{"compound": "ordered ZnS0.5Se0.5", "space_group": "R3m", "method": "RPBE", "remark": "doubtful: it includes the strain energy of another functional's geometry", "formation enthalpy [eV atom⁻¹]": -0.67}
{"compound": "GaCo3Fe2", "space_group": "P4/mmm", "method": "GGA-PBEsol", "formation enthalpy [eV atom⁻¹]": -0.14}
{"compound": "ordered In0.2Al0.5Ga0.3Sb", "space_group": "Pm", "method": "PET-OMat-S (machine-learned potential)", "formation enthalpy [eV atom⁻¹]": -0.12}
{"compound": "HgCd2SeTe2", "space_group": "P3m1", "method": "PBE+D3(BJ)", "formation enthalpy [eV atom⁻¹]": -0.30}
{"compound": "YLaGeI2", "space_group": "R3m", "system": "two-dimensional structure, layer count 1", "method": "GGA-PBE", "remark": "doubtful: it includes the strain energy of another functional's geometry", "formation enthalpy [eV atom⁻¹]": -1.34}
{"compound": "HfTiN2", "space_group": "P4/mmm", "method": "GGA-PBEsol", "formation enthalpy [eV atom⁻¹]": -1.86}
{"compound": "GaMnV2O6", "space_group": "R3", "method": "DFT-LDA", "remark": "doubtful: it includes the strain energy of another functional's geometry", "formation enthalpy [eV atom⁻¹]": -2.35}
{"compound": "WZnO4", "space_group": "P2/c", "method": "GGA-PBEsol", "remark": "doubtful: it includes the strain energy of another functional's geometry", "formation enthalpy [eV atom⁻¹]": -1.97, "experiment": "formation enthalpy = -1231 kJ/mol (298 K, Kubaschewski's thermochemical tables)"}
{"compound": "ScCu2InO4", "space_group": "P-3m1", "method": "r2SCAN meta-GGA", "remark": "doubtful: it includes the strain energy of another functional's geometry", "formation enthalpy [eV atom⁻¹]": -1.98}
{"compound": "GeSb2Se4", "space_group": "R3m", "method": "PET-OMat-S (machine-learned potential)", "remark": "doubtful: it includes the strain energy of another functional's geometry", "formation enthalpy [eV atom⁻¹]": -0.23}
{"compound": "CuSr2O4", "space_group": "I4/mmm", "method": "SevenNet-l3i5 (machine-learned potential)", "formation enthalpy [eV atom⁻¹]": -1.79}
{"compound": "Mn2VPO7", "space_group": "Cm", "method": "r2SCAN meta-GGA", "remark": "doubtful: it includes the strain energy of another functional's geometry", "formation enthalpy [eV atom⁻¹]": -2.40}
{"compound": "In2Ga2AlP5", "space_group": "Cm", "method": "PET-OMAD-S (machine-learned potential)", "formation enthalpy [eV atom⁻¹]": -0.34}
{"compound": "CsK3Pb2O6", "space_group": "Pm", "method": "SevenNet-0 (machine-learned potential)", "formation enthalpy [eV atom⁻¹]": -1.27}
{"compound": "hexagonal Y2O2S", "space_group": "P-3m1", "method": "GGA-PBE", "formation enthalpy [eV atom⁻¹]": -3.22}
{"compound": "ordered Ga1.5Al0.5AsN", "space_group": "Pm", "method": "GGA-PBE", "remark": "doubtful: it includes the strain energy of another functional's geometry", "formation enthalpy [eV atom⁻¹]": -0.37}
{"compound": "WP2", "space_group": "Cmc21", "method": "r2SCAN meta-GGA", "remark": "doubtful: it includes the strain energy of another functional's geometry", "formation enthalpy [eV atom⁻¹]": -0.40}
{"compound": "PbSiGeC", "space_group": "I212121", "method": "optB88-vdW", "remark": "doubtful: it includes the strain energy of another functional's geometry", "formation enthalpy [eV atom⁻¹]": 0.59}
{"compound": "Hf3Si3N8", "space_group": "Imm2", "method": "PET-MAD-S 1.6 (machine-learned potential)", "formation enthalpy [eV atom⁻¹]": -1.28}
{"compound": "InSc3YN5", "space_group": "Imm2", "method": "GGA-PBEsol", "formation enthalpy [eV atom⁻¹]": -1.56}
{"compound": "TaTiSi2", "space_group": "Immm", "method": "GGA-PBEsol", "formation enthalpy [eV atom⁻¹]": -0.48}
{"compound": "ordered TiCl1.5Br1.5", "space_group": "Cm", "system": "two-dimensional structure, layer count 1", "method": "optB88-vdW", "remark": "doubtful: it includes the strain energy of another functional's geometry", "formation enthalpy [eV atom⁻¹]": -1.75}
{"compound": "In2Ga2Te2SeS", "space_group": "Cm", "method": "DFT-LDA", "remark": "doubtful: it includes the strain energy of another functional's geometry", "formation enthalpy [eV atom⁻¹]": -0.39}
{"compound": "AuCoSi4", "space_group": "R-3m", "method": "PET-OMat-S (machine-learned potential)", "formation enthalpy [eV atom⁻¹]": -0.12}